At the PBE level, the hexagonal close-packed nickel(11-20) surface (3.7-Å-thick slab) shows a magnetic moment per atom of 0.75 μB/atom. At the LDA level, BaSrRhO4 (space group I4mm, #107) shows a magnetic moment per atom of 0.04 μB/atom. According to RPBE, Cu4MnCdSn2S8 (space group Amm2, #38) has a magnetic moment per atom of 0.31 μB/atom. According to r²SCAN, the Mn3Sn(0001) surface (space group P6_3/mmc, #194) (4.2-Å-thick slab) has a magnetic moment per atom of 2.69 μB/atom. According to LDA, the VNbO4(100) surface (space group P-42_1m, #113) (9.4-Å-thick slab) has a magnetic moment per atom of 0.33 μB/atom. According to PBEsol, a (11-20) film of TiO (about 8 Å thick, with Co for the outermost Ti) has a magnetic moment per atom of 0.24 μB/atom. At the PBEsol level, RuCoNi (space group P2_1/m, #11) shows a magnetic moment per atom of 0.47 μB/atom. At the HSE06 level, LaEuP2O8 (space group I-4m2, #119) shows a magnetic moment per atom of 0.50 μB/atom. According to PBEsol, a (001) film of RhCo2 (about 12 Å thick ({110} on the underlying cubic axes), with Ru for the outermost Co) has a magnetic moment per atom of 0.83 μB/atom. At the WC level, the FeNiZnSn(110) surface (space group P4mm, #99) (6.4-Å-thick slab) shows a magnetic moment per atom of 0.67 μB/atom. According to PBE, Mg3Tm (space group Pm-3m, #221) has a magnetic moment per atom of 0.31 μB/atom. At the r²SCAN level, the Fe3CoB2(110) surface (space group Fmm2, #42) (7.0-Å-thick slab) shows a magnetic moment per atom of 1.37 μB/atom. According to PBE, L10 NiFe has a magnetic moment per atom of 1.60 μB/atom. As measured, NiFe (alloy, Fm-3m) has a saturation moment per atom of 1.64 μB (magnetic induction). According to PBEsol, YCu2Er (space group Fm-3m, #225) has a magnetic moment per atom of 0.62 μB/atom. At the PBE level, the Mn2NiAg(110) surface (space group P4/mmm, #123) (8.1-Å-thick slab) shows a magnetic moment per atom of 2.15 μB/atom. According to PBEsol, a (001) film of FeB (about 7 Å thick, with Al for the outermost B) has a magnetic moment per atom of 0.60 μB/atom. At the PBEsol level, the (11-20) surface of CoAgCu (space group P3m1) (4.0 Å film) (remark: not the ground state) shows a magnetic moment per atom of 0.62 μB/atom. According to WC, the (0001) surface of CoIr2 (space group P-3m1) (6.4 Å film) (remark: doubtful) has a magnetic moment per atom of 0.77 μB/atom. At the PBE level, the NiCu(001) surface (space group P4/nmm, #129) (21.1-Å-thick slab) shows a magnetic moment per atom of 0.21 μB/atom. At the LDA level, the NbMn(010) surface (space group Cmmm, #65) (11.1-Å-thick slab) shows a magnetic moment per atom of 0.25 μB/atom. At the WC level, Mn2NiPd3Ge3 (space group Amm2, #38) shows a magnetic moment per atom of 0.75 μB/atom. According to r²SCAN, Mn3Co3AsP2 (space group P-62m, #189) has a magnetic moment per atom of 1.07 μB/atom. According to PBEsol, a (001) film of CoO (about 12 Å thick) (remark: not the ground state) has a magnetic moment per atom of 1.49 μB/atom. According to LDA+U, Sr2CoMnO5 (space group P4/mmm) has a magnetic moment per atom of 0.75 μB/atom.